With hybrid DFT (HSE06), we obtain for trigonal KCaUCl₆ (space group P3̄1c) a calculated energy band gap of 3.33 eV.
Calculations on tetragonal Na₂SrNpF₈ (space group I4̄m2) with hybrid DFT (HSE06) yield a calculated energy band gap of 4.13 eV.
With DFT (r2SCAN), we obtain for trigonal Pa(SO₄)₂F (space group P3̄m1) a calculated energy band gap of 2.34 eV.
Calculations on orthorhombic La₃NS₃ (space group Pnma) with hybrid DFT (HSE06) yield a calculated energy band gap of 2.17 eV.
Calculations on tetragonal Mg₂AlSi₂ (space group P4/mbm) with DFT (r2SCAN) yield a calculated energy band gap of 0.00 eV.
Calculations on monoclinic Rb₃Nd₂TmTe₆ (space group C2/m) with r2SCAN+rVV10 (remark: 4f levels left out) yield a calculated energy band gap of 1.56 eV.
With hybrid DFT (HSE06), we obtain for orthorhombic LaSi₃N₅ (space group P2₁2₁2₁) a calculated energy band gap of 4.72 eV. Measurements on LaSi3N5 (P212121) find an optical gap of 4.5 eV (as the onset of absorption, at an unstated temperature, by diffuse reflectance).
Calculations on rhombohedral Li₃TeS₃Br (space group R3m) with hybrid DFT (HSE06) yield a calculated energy band gap of 3.10 eV.
With GW (G₀W₀@HSE06), we obtain for α-Mg₃Bi₂ (space group P3̄m1) a calculated energy band gap of 0.46 eV. In experiments on Mg3Bi2 (amorphous), the band gap is 0.15 eV (film).
With hybrid DFT (HSE06), we obtain for orthorhombic ThPuTe₆ (space group Amm2) a calculated energy band gap of 0.00 eV.
With DFT (r2SCAN), we obtain for orthorhombic NdNiGe₃ (space group Cmmm) (remark: 4f levels left out) a calculated energy band gap of 0.00 eV.
With GW (G₀W₀@r2SCAN), we obtain for monoclinic PbSe₃ (space group P2₁/m) a calculated energy band gap of 0.63 eV.
Calculations on tetragonal Cs₃GaF₇ (space group P4/mbm) with DFT (r2SCAN) yield a calculated energy band gap of 0.00 eV.
With hybrid DFT (HSE06), we obtain for Ca3P2S8 (space group P-3m1) a calculated energy band gap of 2.39 eV.
With hybrid DFT (HSE06), we obtain for rhombohedral CaMnF₆ (space group R3̄) a calculated energy band gap of 5.55 eV.
With hybrid DFT (HSE06), we obtain for monoclinic Rb₂Sb₂OF₁₀ (space group P2₁/c) a calculated energy band gap of 6.28 eV.